{"formula": "Ga2AlP3", "sg": "I-4m2, No. 119", "case": "at 6 gigapascals", "xc": "PET-OMat-S+D3(BJ) (machine-learned potential)", "average volume per atom [Å³/atom]": 19.0}
{"formula": "C49 ZrSi2", "case": "under uniaxial strain of -1.5% in the [100] direction", "expt.": "unstrained ZrSi2 (Cmcm): volume 16.71 Å³/atom (diffraction)", "xc": "r²SCAN", "average volume per atom [Å³/atom]": 16.6}
{"formula": "Ba2Ca2SiGeSe8", "sg": "Pm, No. 6", "case": "lattice parameters set to Ba2Ca2SiGeS8 values", "xc": "r²SCAN", "calculated band gap Eg [eV]": 1.94}
{"formula": "InSbTe3", "sg": "P21/m, No. 11", "xc": "HSE", "calculated band gap Eg [eV]": 0.67}
{"formula": "CaAuAs", "sg": "Cmcm, No. 63", "xc": "PBEsol0", "average volume per atom [Å³/atom]": 21.7}
{"formula": "Ag2Ga2S3Te", "sg": "C2, No. 5", "case": "(010)-plane biaxial strain: +0.75%", "xc": "OFR2", "strain-induced change in total energy [meV/atom]": 0.363, "mean in-plane stress σ∥ (positive = tensile) [GPa]": 0.436}
{"formula": "SrIrZn2", "sg": "R3m, No. 160", "xc": "SG4", "remark": "without LO-TO splitting", "highest phonon wavenumber at q = 0 (without LO–TO splitting) [1/cm]": 235}
{"formula": "TiVGe", "sg": "P4/nmm, No. 129", "xc": "mBEEF", "average volume per atom [Å³/atom]": 14.7}
{"formula": "MgY2B6", "sg": "P6/mmm", "xc": "r²SCAN", "volumetric mass density [g/cm3]": 4.320, "⟨dNN⟩ [Å]": 2.121, "cell length a [Å]": 5.595, "c lattice constant [Å]": 3.785, "average of the 12 shortest interatomic distances from the Y site [Å]": 2.661}
{"formula": "Y2ZnCo3", "sg": "R-3m, No. 166", "xc": "PET-OMat-S (machine-learned potential)", "lowest optical phonon frequency at Γ (imaginary shown as negative) [1/cm]": 90.01}
{"formula": "AlBiSe2", "sg": "C2/c, No. 15", "xc": "GGA-PBEsol", "bulk modulus K [GPa]": 63}
{"formula": "Al3PAsSb", "sg": "P3m1, No. 156", "xc": "PBE0", "calculated minimum vertical band gap [eV]": 1.942}
{"formula": "NaAlPb2O6", "sg": "R3, No. 146", "xc": "DFT-LDA", "formation energy [eV per atom]": -1.81}
{"formula": "Zr2Ti3Al", "sg": "R-3m, No. 166", "xc": "r²SCAN", "average volume per atom [Å³/atom]": 19.1}
{"formula": "HfW3S6Te2", "sg": "P3m1", "xc": "r2SCAN+D3(BJ)", "volumetric mass density [g/cm3]": 7.933, "⟨dNN⟩ [Å]": 2.497, "cell length a [Å]": 3.341, "average of the 6 shortest interatomic distances from the W site [Å]": 2.526}
{"formula": "MgRuO4", "sg": "Pnc2, No. 30", "case": "+1.6% (001) biaxial strain, out-of-plane dimension fixed", "xc": "DFT-LDA", "near-Fermi-level density of states (DOS, window half-width ≈ 0.4 eV) [states/eV per atom]": 0.613, "strain-induced change in total energy [meV/atom]": 4.978, "mean in-plane stress σ∥ (positive = tensile) [GPa]": 5.490}
{"formula": "GaAl2As2Sb", "sg": "I-4m2, No. 119", "xc": "RS-DDH", "calculated minimum vertical band gap [eV]": 1.475}
{"formula": "infinite-layer LaNiO2", "case": "(100)-plane biaxial strain: -1%", "xc": "HSE", "calculated band gap Eg [eV]": 0.00}
{"formula": "CdLa2PbO6", "sg": "R3, No. 146", "xc": "LAK", "remark": "doubtful: it includes the strain energy of another functional's geometry", "formation energy [eV per atom]": -2.52}
{"formula": "Hf4Al3", "sg": "P6/mmm, No. 191", "xc": "WC", "calculated band gap Eg [eV]": 0.00}
{"formula": "TiS2", "sg": "Pbca, No. 61", "xc": "r²SCAN", "remark": "without LO-TO splitting", "highest phonon wavenumber at q = 0 (without LO–TO splitting) [1/cm]": 417}
{"formula": "orthorhombic CrB", "case": "[001]–[010] shear strain: +0.75%", "xc": "GGA-PBEsol", "near-Fermi-level density of states (DOS, window half-width ≈ 0.2 eV) [states/eV per atom]": 0.664, "average band velocity magnitude at EF [10⁵ m/s]": 3.426, "strain-induced change in total energy [meV/atom]": 0.340, "shear stress τ [GPa]": 1.790}
{"formula": "NiCu2", "sg": "I4/mmm, No. 139", "case": "lattice parameters set to NiAu2 values", "xc": "PET-OMat-S (machine-learned potential)", "lowest optical phonon frequency at Γ (imaginary shown as negative) [1/cm]": 75.50}
{"formula": "GaAl3BP5", "sg": "R3m, No. 160", "case": "+2% (0001) biaxial strain, out-of-plane dimension fixed", "xc": "r²SCAN", "strain-induced change in total energy [meV/atom]": 10.26, "mean in-plane stress σ∥ (positive = tensile) [GPa]": 4.202}